First-principles data

Formula	Symmetry	Theory	Remark	Result	expt.
inverse spinel CuFe2O4	Imma, No. 74	r2SCAN+D4	-	Cu spin moment 0.61 μB; Fe spin moment 3.80 μB	-
CaCuP2O7	P21/c	r2SCAN+D3	-	Cu spin moment 0.72 μB	-
paramelaconite (Cu4O3)	-	HSE06+D3	-	Cu spin moment 0.70 μB	ordered moment 0.46 μB (single crystal, for Cu, single-crystal neutron diffraction)
triclinic CuWO4	P-1	RPBE	it relaxed far from the starting structure	Cu spin moment 0.57 μB	ordered moment 0.67 μB (triclinic cuproscheelite, for Cu)